Computed values

When LaUSe2 (R-3m) is calculated with DFT-r2SCAN (remark: the magnetic order is undecided), the largest atomic moment is 2.72 μB, the magnetisation is 0.34 T, the size of the spin polarisation at Fermi level is 19 % and the lead of parallel spins over the best other order is 0.0 meV per magnetic atom.
When Mn2Ga2S5 (P-3m1) is calculated with r²SCAN+rVV10, the largest atomic moment is 4.26 μB, the magnetisation is 0.00 T and the lead of parallel spins over the best other order is -61 meV per magnetic atom.
When manganese(II) oxide (MnO) (P4₂/mnm) is calculated with DFT-r2SCAN, the largest atomic moment is 3.86 μB, the magnetisation is 0.00 T and the lead of parallel spins over the best other order is -202 meV per magnetic atom. In experiments on MnO (Fm-3m), the ordered moment is 4.892 μB (for Mn, bulk).
We ran DFT-r2SCAN on Ir₃O₇ (P2₁/c) (remark: the magnetic order is undecided) and found that its largest atomic moment is 0.10 μB, its magnetisation is 0.00 T, its size of the spin polarisation at Fermi level is 5 % and its lead of parallel spins over the best other order is 1 meV per magnetic atom.
We ran DFT-r2SCAN on Al₂OsFeTa₂ (P2₁/m) and found that its largest atomic moment is 2.46 μB, its magnetisation is 0.32 T, its size of the spin polarisation at Fermi level is 9 % and its lead of parallel spins over the best other order is 37 meV per magnetic atom.
We ran r²SCAN+rVV10 on Al₄In₅CuF₃₀ (P-1) and found that its largest atomic moment is 1.24 μB, its magnetisation is 0.00 T and its lead of parallel spins over the best other order is -1 meV per magnetic atom.
When CrVO4-type vanadium(III) phosphate is calculated with DFT-r2SCAN, the largest atomic moment is 1.50 μB, the magnetisation is 0.00 T and the lead of parallel spins over the best other order is -32 meV per magnetic atom. As measured, it has an ordered moment of 0.8 μB (for V, 2 K, neutron powder diffraction).
We ran DFT-r2SCAN on Ca3MnN3 (R-3) and found that its largest atomic moment is 1.98 μB, its magnetisation is 0.32 T, its size of the spin polarisation at Fermi level is 100 % and its lead of parallel spins over the best other order is 18 meV per magnetic atom.
We ran DFT-r2SCAN on Hf3CoSi3 (C2/m) and found that its largest atomic moment is 0.80 μB, its magnetisation is 0.00 T, its size of the spin polarisation at Fermi level is 0.00 % and its lead of parallel spins over the best other order is -12 meV per magnetic atom.
When BaMo2O5 (P2/m) is calculated with DFT-r2SCAN (remark: the magnetic order is undecided), the largest atomic moment is 0.32 μB, the magnetisation is 0.00 T, the size of the spin polarisation at Fermi level is 0.00 % and the lead of parallel spins over the best other order is -2 meV per magnetic atom.
We ran r²SCAN+U on Fe2RhBO6 (P21/c) and found that its largest atomic moment is 3.88 μB, its magnetisation is 0.00 T and its lead of parallel spins over the best other order is -135 meV per magnetic atom.
We ran DFT-r2SCAN on Pt₂₃Co₄ (P-31m) (remark: the magnetic order is undecided) and found that its largest atomic moment is 2.26 μB, its magnetisation is 0.00 T, its size of the spin polarisation at Fermi level is 0.00 % and its lead of parallel spins over the best other order is -2 meV per magnetic atom.